{"formula": "monoclinic NaOH", "sg": "P21/m", "xc": "PBE+D3(BJ)", "volume [Å³ per atom]": 10, "experiment": "volume = 10.98 Å³/atom (diffraction)"}
{"formula": "La₃TlC", "sg": "Pm3̄m", "xc": "PET-MAD-S 1.6 (machine-learned potential)", "shear modulus (Hill average) [GPa]": 41.84, "Young's modulus (Hill average) [GPa]": 102.6, "elastic constant C11 [GPa]": 125.7, "elastic constant C12 [GPa]": 30.94, "elastic constant C44 [GPa]": 38.50, "Poisson's ratio (Hill average)": 0.226}
{"formula": "LiSc", "sg": "P4/nmm", "case": "P4/nmm ordered phase, 50% dissimilar pairs", "xc": "DFT (LDA)", "density of states within about 0.2 eV of the Fermi level [states/eV per atom]": 1.362}
{"formula": "cubic PbTiO₃", "sg": "Pm3̄m", "case": "starting from the Pm-3m structure", "xc": "PBE0", "theoretical band gap [eV]": 3.4}
{"formula": "δ-Al₃Ni₂", "sg": "P3̄m1", "case": "+1.6% [0001] uniaxial strain, lateral dimensions fixed", "xc": "SevenNet-l3i5 (machine-learned potential)", "energy relative to the unstrained cell [meV/atom]": 2.900, "uniaxial stress, positive in tension [GPa]": 4.120}
{"formula": "Mn₃Ni₃Sn₂", "sg": "Pm", "case": "uniaxial strain ∥ [100]: -1.2%", "xc": "DFT-r2SCAN", "net moment [μB per atom]": 0.6, "experiment": "unstrained Ni1.5Mn1.5Sn (alloy, Fm-3m): saturation moment per atom = 1 μB (3 K, SQUID M(H) extrapolated from 7 T to zero field)"}
{"formula": "Sr₂PbSnF₈", "sg": "P4mm", "case": "lattice fixed to that of Ba₂PbSnF₈", "xc": "DFT (LDA)", "mean electron mass [electron masses]": 0.69}
{"formula": "Li₃Fe₄SbO₈", "sg": "C2/m", "xc": "DFT-r2SCAN", "net moment [μB per atom]": 0.0}
{"formula": "Ba₄BiSb", "sg": "I4mm", "xc": "DFT-PBE", "volume [Å³ per atom]": 45}
{"formula": "MgGaAlO4", "sg": "Imma", "case": "-1% biaxial strain in the (001) plane", "xc": "DFT-PBE", "lattice constant a [Å]": 5.774, "lattice constant b [Å]": 5.853, "lattice constant c [Å]": 8.428, "density [g/cm³]": 4.314, "mean distance to the nearest neighbour [Å]": 1.955, "shortest distance from Al to its first shell of neighbours [Å]": 1.943}
{"formula": "cubic perovskite KZnF₃", "sg": "Pm3̄m", "case": "uniaxial strain ∥ [001]: -2.4%", "xc": "DFT-PBE", "static permittivity": 11, "experiment": "unstrained KZnF3 (Pm-3m): static permittivity = 8.6 (single crystal, infrared reflectivity at room temperature)"}
{"formula": "Co₂NiSi₆", "sg": "I4/mmm", "case": "+2% [100] uniaxial strain, lateral dimensions fixed", "xc": "MACE-MPA-0 (machine-learned potential)", "lowest optical phonon at the zone centre (negative if imaginary) [cm⁻¹]": 125.8}
{"formula": "SnSi3C4", "sg": "P-43m", "case": "-1.2% uniaxial strain along [111]", "xc": "PBE+D3", "volume [Å³ per atom]": 12}
{"formula": "Sr₂N", "sg": "R3̄m", "case": "lattice fixed to that of Ca₂N", "xc": "DFT-PBE", "density of states within about 0.2 eV of the Fermi level [states/eV per atom]": 0.361, "mean Fermi velocity [10⁵ m/s]": 4.161}
{"formula": "ZrNb", "sg": "Cmmm", "xc": "DFT (LDA)", "volume [Å³ per atom]": 19}
{"formula": "Pb₂Al", "sg": "I4/mmm", "xc": "DFT (LDA)", "remark": "doubtful", "mean Fermi velocity [10⁵ m/s]": 9.977}